| Compound | Symmetry | Case | Theory | Result | measured |
|---|---|---|---|---|---|
| RuRh2 | P-3m1 | - | DFT (PBEsol) | lattice constant a 2.666 angstrom; unit-cell edge length c 6.550 angstrom; mass per unit volume 12.64 g/cc; mean nearest-neighbour distance 2.646 angstrom; mean nearest-neighbour (NN) distance of rhodium for a coordination number of 12 2.675 angstrom | - |
| Pb<sub>3</sub>SnSeTe<sub>3</sub> | No. 123 | Bi<sub>Se</sub>, 1/4 substitution | r2SCAN meta-GGA | lattice constant a 4.543 angstrom; unit-cell edge length c 12.84 angstrom; average distance from the impurity site to the 6 nearest atoms 3.213 angstrom; ΔV<sub>atom</sub>/V<sub>atom</sub> 0.458 % | - |
| RuCo<sub>3</sub>Si<sub>4</sub> | No. 146 | Al<sub>Si</sub> (next to 6 Co, 1 Ru and 6 Si), 25% Al doping | DFT (PBEsol) | lattice constant a 6.317 angstrom; unit-cell edge length c 7.971 angstrom; average distance from the impurity site to the 13 nearest atoms 2.602 angstrom; ΔV<sub>atom</sub>/V<sub>atom</sub> 2.160 % | - |
| InTaS<sub>2</sub>Se<sub>2</sub> | No. 6 | - | PBE+D3(BJ) | lattice constant a 5.808 angstrom; lattice parameter b 3.613 angstrom; unit-cell edge length c 6.670 angstrom; mass per unit volume 6.147 g/cc; mean nearest-neighbour distance 2.524 angstrom; β angle of the conventional unit cell 92.22 deg | - |
| Ga<sub>4</sub>TeSe<sub>2</sub>S | No. 156 | I<sub>Te</sub>, 1/4 substitution | PBE+D3(BJ) | lattice constant a 3.830 angstrom; unit-cell edge length c 15.88 angstrom; average distance from the impurity site to the 3 nearest atoms 2.775 angstrom; ΔV<sub>atom</sub>/V<sub>atom</sub> 0.434 % | - |
| Mg2SnSiO6 | R3 | In substituting for Si, 1 in 4 | r2SCAN meta-GGA | lattice constant a 5.099 angstrom; unit-cell edge length c 13.87 angstrom; average distance from the impurity site to the 6 nearest atoms 2.130 angstrom; ΔV<sub>atom</sub>/V<sub>atom</sub> 4.688 % | - |
| CdTe (cadmium(II) telluride) | - | - | DFT (PBE) | lattice constant a 6.619 angstrom; mass per unit volume 5.497 g/cc; mean nearest-neighbour distance 2.866 angstrom; mean nearest-neighbour (NN) distance of tellurium for a coordination number of 4 2.866 angstrom | a = 6.481 Å, density 5.85 g/cm³ (polycrystal, hot-pressed) |
| moganite (silicon(IV) oxide) | - | - | r2SCAN meta-GGA | lattice constant a 13.81 angstrom; lattice parameter b 4.859 angstrom; unit-cell edge length c 8.723 angstrom; mass per unit volume 2.629 g/cc; mean nearest-neighbour distance 1.612 angstrom; β angle of the conventional unit cell 128.9 deg | SiO2 (phase not stated): density 2.65 g/cm³ (crystalline) |
| Ti<sub>3</sub>Zn<sub>3</sub>N | No. 227 | - | DFT (PBEsol) | lattice constant a 11.32 angstrom | - |
| RbInBr<sub>4</sub> | No. 14 | - | r2SCAN meta-GGA | lattice constant a 8.022 angstrom; lattice parameter b 7.271 angstrom; unit-cell edge length c 7.266 angstrom; mass per unit volume 4.093 g/cc; mean nearest-neighbour distance 2.762 angstrom; β angle of the conventional unit cell 95.52 deg | - |
| LaBr<sub>2</sub>Cl | No. 6 | - | DFT (PBEsol) | lattice constant a 7.637 angstrom; lattice parameter b 4.401 angstrom; unit-cell edge length c 7.799 angstrom; mass per unit volume 4.837 g/cc; mean nearest-neighbour distance 2.994 angstrom; β angle of the conventional unit cell 118.9 deg | - |
| Ga<sub>2</sub>CS | No. 8 | Al<sub>Ga</sub> (3-fold site), (10-10) biaxial strain ε<sub>∥</sub> = +3.6% (ordered-cell indexing), 1 of 16 sublattice sites | DFT (PBEsol) | lattice constant a 5.957 angstrom; lattice parameter b 3.625 angstrom; unit-cell edge length c 6.355 angstrom; average distance from the impurity site to the 3 nearest atoms 2.037 angstrom; ΔV<sub>atom</sub>/V<sub>atom</sub> -0.202 % | - |
| GaAlAsSb | No. 25 | Ge<sub>Ga</sub>, 1/8 substitution | r2SCAN meta-GGA | lattice constant a 4.168 angstrom; lattice parameter b 4.241 angstrom; unit-cell edge length c 5.912 angstrom; average distance from the impurity site to the 4 nearest atoms 2.613 angstrom; ΔV<sub>atom</sub>/V<sub>atom</sub> 0.735 % | - |
| RhCuAl4 | I422 | - | DFT (PBEsol) | lattice constant a 5.976 angstrom; unit-cell edge length c 4.993 angstrom; mass per unit volume 5.111 g/cc; mean nearest-neighbour distance 2.538 angstrom; shortest interatomic contact 2.496 angstrom | - |
| KCrP<sub>2</sub>S<sub>7</sub> | No. 5 | As<sub>S</sub> (site 4 of 4), 7.14% As doping | DFT (PBE) | lattice constant a 8.679 angstrom; lattice parameter b 9.792 angstrom; unit-cell edge length c 6.613 angstrom; d<sub>avg</sub> (doped site to nearest atom) 2.289 angstrom; ΔV<sub>atom</sub>/V<sub>atom</sub> 0.601 % | - |
| Nb<sub>2</sub>C (niobium hemicarbide) | No. 164 | - | DFT (PBE) | lattice constant a 3.132 angstrom; unit-cell edge length c 4.980 angstrom; mass per unit volume 7.766 g/cc; mean nearest-neighbour distance 2.194 angstrom; shortest interatomic contact 2.194 angstrom | a = 3.122, c = 4.964 Å (Mo2C type), density 7.85 g/cm³ (Mo2C type, x-ray) |